{"formula": "AcSb", "sg": "Fm-3m, No. 225", "xc": "r²SCAN+rVV10", "density [g/cm³]": 7.46, "energy above competing phases [meV/atom]": -331, "cohesive energy [eV/atom]": 4.82}
{"formula": "Mn3O4", "sg": "I41/amd", "xc": "r²SCAN+U+rVV10", "largest atomic moment [μB]": 4.01, "magnetisation [T]": 0.00, "lead of parallel spins over the best other order [meV per magnetic atom]": -47, "measured": "ordered moment 3.64 μB (hausmannite, for Mn, 4.7 K, octahedral B site), saturation magnetisation 0.274 T (body-centred tetragonal, 0 K)"}
{"formula": "T′-La2CuO4", "sg": "I4/mmm", "xc": "a learned potential, on slabs that it relaxed and DFT didn't", "mean surface energy of the equilibrium shape, from slabs that a learned potential relaxed and DFT didn't [J/m²]": 1.17, "share of the equilibrium shape on its main form of face, from slabs that a learned potential relaxed and DFT didn't [%]": 51, "flatness of the equilibrium shape, from slabs that a learned potential relaxed and DFT didn't": 1.106, "elongation of the equilibrium shape, from slabs that a learned potential relaxed and DFT didn't": 1, "sphericity of the equilibrium shape, from slabs that a learned potential relaxed and DFT didn't": 0.93}
{"formula": "Sr₂RuNbO₆", "sg": "P2₁/c, No. 14", "case": "(001)-oriented surface", "xc": "r2SCAN", "surface energy [J/m2]": 1.32}
{"formula": "Cu₂BeGeSe₄", "sg": "I-42m, No. 121", "xc": "HSE06", "calculated least direct gap [eV]": 0.78, "calculated band gap with spin-orbit coupling [eV]": 0.63}
{"formula": "KAgSn₃", "sg": "I4mm, No. 107", "case": "(114)-oriented surface", "xc": "r²SCAN+rVV10", "surface energy [J/m2]": 0.60}
{"formula": "ordered MgSe₀.₅S₀.₅", "sg": "P-4m2, No. 115", "xc": "r²SCAN+rVV10", "density [g/cm³]": 2.74, "energy above competing phases [meV/atom]": 48, "cohesive energy [eV/atom]": 3.89}
{"formula": "Sr2ErBiO6", "sg": "P21/c", "case": "(001) surface", "xc": "r2SCAN", "remark": "from the mean of two faces 1.3 eV apart; about 1.3 eV more on a face of like energy; 4f levels left out", "semilocal electron affinity [eV]": 2.37, "semilocal ionisation energy [eV]": 5.33}
{"formula": "BaLaGa3O7", "sg": "Cmm2", "xc": "an estimate of Ce³⁺'s light (PBEsol ΔSCF and a learned potential's force constants)", "estimated Stokes shift of Ce³⁺ [eV]": 0.23, "estimated width of each of Ce³⁺'s two emission bands at 300 K [meV]": 200}
{"formula": "HgIn₄As₄Se", "sg": "R3m, No. 160", "xc": "r²SCAN+rVV10", "volume [Å³/atom]": 28.4}
{"formula": "LaMg₈Al₄", "sg": "I4/mmm, No. 139", "case": "(111)-oriented surface", "xc": "r2SCAN", "surface energy [J/m2]": 0.83}
{"formula": "NbCu₂", "sg": "Immm, No. 71", "xc": "r2SCAN", "volume [Å³/atom]": 13.7}
{"formula": "V4AlGeC2", "sg": "P-6m2", "xc": "r2SCAN", "calculated band gap [eV]": 0.00}
{"formula": "Eu₃Ge₅", "sg": "P-62m, No. 189", "xc": "r2SCAN", "density [g/cm³]": 6.96, "energy above competing phases [meV/atom]": -7, "cohesive energy [eV/atom]": 3.91, "states at Fermi level [per eV per atom]": 0.64}
{"formula": "Zr₂Mo₂C₃", "sg": "C2/m, No. 12", "case": "dilute Cu dopant", "xc": "r2SCAN", "heat of solution of Cu [eV]": 2.06, "heat of solution of Cu at saturation [eV]": 2.06, "change of volume by one atom of Cu [Å³]": -0.5, "excess of the heat at saturation over that from the element [eV]": 0.00}
{"formula": "Sb2TeS6", "sg": "C2/m", "xc": "r²SCAN+D4", "density [g/cm³]": 4.36, "energy above competing phases [meV/atom]": 118, "states at Fermi level [per eV per atom]": 0.51}